Ni3TeO6 [P1] by r²SCAN+U -> enthalpy of formation -1.23 eV per atom; vs measured: Ni3TeO6 (R3): formation enthalpy = -1265 kJ/mol (powder, 298 K, transpiration vapour pressure)
9R-barium manganite by r²SCAN+U -> calculated minimum direct band gap 2.40 eV
BeC<sub>2</sub>N<sub>2</sub>O<sub>2</sub> [No. 115] by r²SCAN+rVV10 -> theoretical density 1.94 g cm⁻³, E<sub>compound</sub> − E<sub>competing</sub> phases 340 meV per atom, E<sub>coh</sub> 5.78 eV per atom
C<sub>2</sub>NTa<sub>3</sub> [No. 166] by r2SCAN meta-GGA -> theoretical density 14.72 g cm⁻³, E<sub>compound</sub> − E<sub>competing</sub> phases 42 meV per atom, E<sub>coh</sub> 8.18 eV per atom, density of states at the Fermi level 0.27 per eV per atom
barium hydride iodide (BaHI) [No. 129] by DFT (PBE) -> theoretical density 4.97 g cm⁻³, E<sub>compound</sub> − E<sub>competing</sub> phases -36 meV per atom, E<sub>coh</sub> 3.06 eV per atom; vs measured: density = 4.8 g/cm³ (PbClF type, 298 K)
PdBi [Cmcm] by r2SCAN meta-GGA -> net magnetization 0.00 μB/atom
MgO<sub>4</sub>SiV [No. 74] by r2SCAN meta-GGA -> theoretical density 4.11 g cm⁻³, E<sub>compound</sub> − E<sub>competing</sub> phases 30 meV per atom, E<sub>coh</sub> 6.02 eV per atom
Cs2LiBiBr6 [Fm-3m] by HSEsol -> average volume per atom 34.0 A^3/atom